formula, space group, system, method, remark, result, measured
rhombohedral Mg2Hg3S4Se, R3m, -, DFT (LDA), -, formation energy -0.70 eV/atom, -
trigonal CdHgZn6Se8, P3m1, constrained to the CdHgZn6S8 lattice, DFT-PBEsol, -, calculated smallest direct gap 0.570 eV, -
tetragonal RuRhPt4Al6, I4/mmm, -, hybrid DFT (HSE06), doubtful: the cell and its end members may not have kept one structure, energy of mixing from RhPt2Al3 and RuPt2Al3 in the P4/mmm structure -1.099 meV/atom, -
MnP-type nickel monosilicide, -, -, HISS, -, calculated band gap 0.00 eV, "band gap = 0 eV (metallic, no gap)"
trigonal V5Mo, P-3m1, under biaxial strain of +1.2% in the (0001) plane, DFT (r2SCAN), -, volume 13.7 Å³/atom, -
orthorhombic Sc2O2S (scandium oxysulphide), Immm, -, DFT-PBEsol, -, mean electron effective mass 0.66 m_e, -
Ni3C, R-3c, "+2% uniaxial strain along [11-20], other dimensions held", DFT (LDA), -, density of states within about 0.2 eV of the Fermi level 0.653 states/eV per atom, -
triclinic Cs6B2AsP3, P1, -, DFT-PBEsol, -, lowest optical phonon at the zone centre (negative if imaginary) 34.60 cm⁻¹; mean electronic relative permittivity 4.877; long-wavelength refractive index (mean over directions) 2.208, -
rhombohedral LaCu2Al, R-3m, -, vdW-DF2, -, elastic constant C13 50.19 GPa; elastic constant C33 85.74 GPa; elastic constant C44 22.38 GPa; Poisson's ratio (Hill average) 0.322; longitudinal speed of sound in a polycrystal 4.304 km/s; transverse speed of sound in a polycrystal 2.204 km/s, -
orthorhombic CuGa2AsSeS, C222_1, -, HISS, -, mean electron effective mass 0.15 m_e, -
monoclinic Rb2CAs2, C2/m, -, DFT-PBEsol, -, formation energy 0.07 eV/atom, -
trigonal CaY2Te3, P-3m1, -, rMS-RPBEl, -, density of states within about 0.2 eV of the Fermi level 0.362 states/eV per atom, -
rhombohedral MoF3 (molybdenum(III) fluoride), R-3c, -, DFT (LDA), not the ground state; doubtful: it relaxed to a cell whose proportions differ from the given one's by over 8%, formation energy -2.30 eV/atom, -
tetragonal GdGaAl3, I4mm, -, DFT-PBEsol, -, net magnetic moment 1.38 μB/atom, -
rhombohedral KBiSTe, R3m, -, hybrid DFT (HSE06), -, volume 31.9 Å³/atom, -
cubic ScTiNi4, F-43m, -, DFT-PBEsol, -, density of states within about 0.2 eV of the Fermi level 0.913 states/eV per atom; shear modulus (Hill average) 86.39 GPa; Young's modulus (Hill average) 223.5 GPa; elastic constant C11 273.8 GPa; elastic constant C12 133.6 GPa; elastic constant C44 99.34 GPa, -
TiSi4C5, P3m1, -, hybrid DFT (HSE06), -, calculated smallest direct gap 2.332 eV; hole mass (harmonic mean over directions) 0.681 m_e, -
cubic LiMgN (lithium magnesium nitride), F-43m, -, hybrid DFT (HSE06), -, calculated smallest direct gap 3.683 eV, "LiMgN (alloy, Fm-3m): band gap = 3.2 eV (photoacoustic spectroscopy)"
trigonal BaY3Al8, P3m1, -, DFT (r2SCAN), -, formation energy -0.43 eV/atom, -
hexagonal MgTi2B6, P6/mmm, -, hybrid DFT (HSE06), without LO-TO splitting, highest zone-center phonon frequency 947 cm-1, -
tetragonal ScRhIn5, P4/mmm, -, PET-OMAD-S (machine-learned potential), -, volume 21.3 Å³/atom, -
orthorhombic NbPt2, Immm, "ε_[010] = +2%, uniaxial", hybrid DFT (HSE06), without LO-TO splitting, highest zone-center phonon frequency 194 cm-1, -
rhombohedral CdGeO3 (cadmium metagermanate), R-3, constrained to the ZnGeO3 lattice, DFT-PBEsol, -, static dielectric constant 10.1, -
Sr2OTe, P4/nmm, on the lattice of Ba2OTe, DFT (r2SCAN), -, mean distance from the Sr site to its first shell of neighbours 2.601 Å, -